First-principles data

formula  space group  case  functional  remark  result  experiment
Pt3CuAl2(1 1 0)  P4/mmm, no. 123  6.0-Å-thick slab  r2SCAN  -  work function 4.91 eV  -
fergusonite yttrium orthotantalate  C2/c, no. 15  La on the Y site (La_Y), x_La = 25%  HSE06  -  calculated widest DOS gap near the Fermi level EF 5.786 eV; calculated ε(lowest unoccupied) − ε(highest occupied) 5.786 eV  undoped YTaO4 (C2/c): band gap 5.0 eV (transmittance)
Rb2PdH4(1 0 0)  P4_2/mnm, no. 136  11.6-Å-thick slab  HISS  -  calculated band-gap energy 4.55 eV  -
Sc2GaAl2N5  R3m  Ge substituting for Al (site 2 of 2), 1 in 8  LDA  doubtful: it includes the strain energy of another functional's geometry  substitution energy 3.77 eV  -
ZrVO4  P2/c, no. 13  neutral Cu at an interstitial site (Cu_i), 24-atom supercell, elemental reference states  HSE06  doubtful: it includes the strain energy of another functional's geometry  defect formation energy 2.99 eV  -
NaAgCl6  P-1, no. 2  neutral Cl vacancy (V_Cl) (3-fold site), 32-atom supercell, elemental reference states  rVV10  -  defect formation energy 1.14 eV  -
YTi2Ga2  I4/mmm  (100) surface, 6.0 Å film  r2SCAN  -  magnetic moment 0.73 μB per atom  -
Y12Ni6Sn  Im-3  neutral Sn-on-Ni antisite, 38-atom cell  r²SCAN+rVV10  -  density of electronic states g(E) within roughly 0.4 eV on either side of the Fermi level 0.743 states/eV per atom  -
Co2Pt2Ni3(11-20)  R-3m, no. 166  6.5-Å-thick slab  r2SCAN  -  average nearest-neighbor distance 2.410 Å; extent of the slab's atomic coordinates along the surface normal 5.356 Å; minimum distance between any two atoms 2.309 Å  -
Ba2PtPd3Ga4  C222, no. 21  Si on the Ga site (Si_Ga) (site 2 of 3), 1/12 substitution  LDA  doubtful: it includes the strain energy of another functional's geometry  substitution energy 0.01 eV  -
Al2Te5  I4/m, no. 87  -  r2SCAN  -  mean atomic volume 33.2 Å³ per atom  -
GaAl3P3Sb  R3m  -  r2SCAN  -  enthalpy of formation -0.52 eV/atom  -
ordered Hf1.5Zr0.5Ni3  Cm, no. 8  -  PET-OMat-S (machine-learned potential)  -  enthalpy of formation -0.43 eV/atom  -
Cd4ZnS4Se  Imm2  (100) surface, 8.1 Å film  PBEsol  -  calculated band-gap energy 1.53 eV  -
ordered Hg0.25Zn0.75Se0.125S0.875  P1, no. 1  middle impurity pair  r²SCAN+SOC  doubtful: it includes the strain energy of another functional's geometry  pair interaction energy (negative = attractive) 0.069 eV  -
Ba2Ta5O9  P4/mmm, no. 123  neutral Ba vacancy (V_Ba), 32-atom supercell, elemental reference states  MACE-MPA-0 (machine-learned potential)  -  defect formation energy 2.20 eV  -